{"compound": "MgAu2F8", "space_group": "No. 12", "system": "biaxially strained by -4.5% in the (001) plane, cell otherwise fixed", "method": "HSE06+D3(BJ)", "calculated smallest direct gap [eV]": 4.100, "energy relative to the unstrained cell [meV/atom]": 29.52, "mean in-plane stress, positive in tension [GPa]": -8.632}
{"compound": "Na2SrPbCl6", "space_group": "No. 146", "system": "applied [11-20]–[1-100] shear of +2.25%", "method": "HSE", "calculated smallest direct gap [eV]": 5.376}
{"compound": "Zr2Sn3S4Se6", "space_group": "No. 156", "method": "r2SCAN+D3(BJ)", "calculated smallest direct gap [eV]": 1.053}
{"compound": "fluorite-type SrCl2", "system": "(111)-plane biaxial strain: +2.4%", "method": "HSE03", "calculated smallest direct gap [eV]": 6.586, "experiment": "unstrained SrCl2 (Fm-3m): band gap 7.5 eV (Cl K and L2)"}
{"compound": "Cs4AuBr3", "space_group": "No. 65", "method": "GAM", "calculated smallest direct gap [eV]": 3.092}
{"compound": "BSe", "space_group": "No. 164", "method": "r2SCAN+D3(BJ)", "calculated smallest direct gap [eV]": 3.244}
{"compound": "YGa4AlP6", "space_group": "No. 156", "method": "r2SCANh", "calculated smallest direct gap [eV]": 2.115}
{"compound": "2H delafossite CuAlO2", "method": "HSE", "calculated smallest direct gap [eV]": 3.963}
{"compound": "ordered Ga0.4Al0.6P0.6As0.4", "space_group": "No. 160", "system": "(0001)-plane biaxial strain: -0.5%", "method": "HSEsol", "calculated smallest direct gap [eV]": 2.216}
{"compound": "ordered Sn0.5Si0.5PbO4", "space_group": "No. 12", "system": "at the lattice parameters of SnGe2SiO8", "method": "r²SCAN", "calculated smallest direct gap [eV]": 2.696}
{"compound": "chalcopyrite AgAlSe2", "system": "+1% [001] uniaxial strain", "method": "GLLB-SC", "calculated smallest direct gap [eV]": 2.565, "experiment": "unstrained AgAlSe2 (I-42d): band gap 2.5 eV"}
{"compound": "B5P3Sb2", "space_group": "No. 160", "system": "(0001)-plane biaxial strain: +1%", "method": "HSE", "calculated smallest direct gap [eV]": 1.766, "energy relative to the unstrained cell [meV/atom]": 3.076, "mean in-plane stress, positive in tension [GPa]": 3.443}
{"compound": "ordered Sr0.5Ca0.5Te", "space_group": "No. 123", "method": "LDA+SOC", "calculated smallest direct gap [eV]": 1.244}
{"compound": "ordered In0.4Al0.6P0.8Sb0.2", "space_group": "No. 160", "system": "(11-20)-plane biaxial strain: +1%", "method": "HSE", "calculated smallest direct gap [eV]": 1.111, "energy relative to the unstrained cell [meV/atom]": 2.257, "mean in-plane stress, positive in tension [GPa]": 1.482}
{"compound": "KHBr2", "space_group": "No. 166", "system": "-2.4% [1-100] uniaxial strain", "method": "HSE", "calculated smallest direct gap [eV]": 5.606, "energy relative to the unstrained cell [meV/atom]": 0.336, "uniaxial stress, positive in tension [GPa]": -0.104}
{"compound": "SrInGaSnO6", "space_group": "No. 146", "system": "at the lattice parameters of SrAlInSnO6", "method": "r²SCAN", "calculated smallest direct gap [eV]": 2.688}
{"compound": "B7NP6", "space_group": "No. 119", "method": "HSE", "calculated smallest direct gap [eV]": 1.265}
{"compound": "KTe", "space_group": "No. 55", "method": "HSE", "calculated smallest direct gap [eV]": 1.579}
{"compound": "Ca3S2Te", "space_group": "No. 164", "system": "(0001)-plane biaxial strain: -0.75%", "method": "HSE", "calculated smallest direct gap [eV]": 2.915}
{"compound": "MgCd2S2Se", "space_group": "No. 44", "method": "LDA", "calculated smallest direct gap [eV]": 1.333}
{"compound": "KAgZn3O4", "space_group": "No. 8", "system": "(010)-plane biaxial strain: +1.6%", "method": "r2SCAN+SOC", "calculated smallest direct gap [eV]": 0.630}
{"compound": "Li3TaSe2Te2", "space_group": "No. 35", "system": "+0.75% [010] uniaxial strain", "method": "DD-r2SCANH", "calculated smallest direct gap [eV]": 4.118}
{"compound": "Li2TaNb5O16", "space_group": "P1", "method": "r2SCANh", "calculated smallest direct gap [eV]": 4.315}
{"compound": "KLaSSe", "space_group": "R3m", "method": "GGA-PBEsol", "calculated smallest direct gap [eV]": 2.579}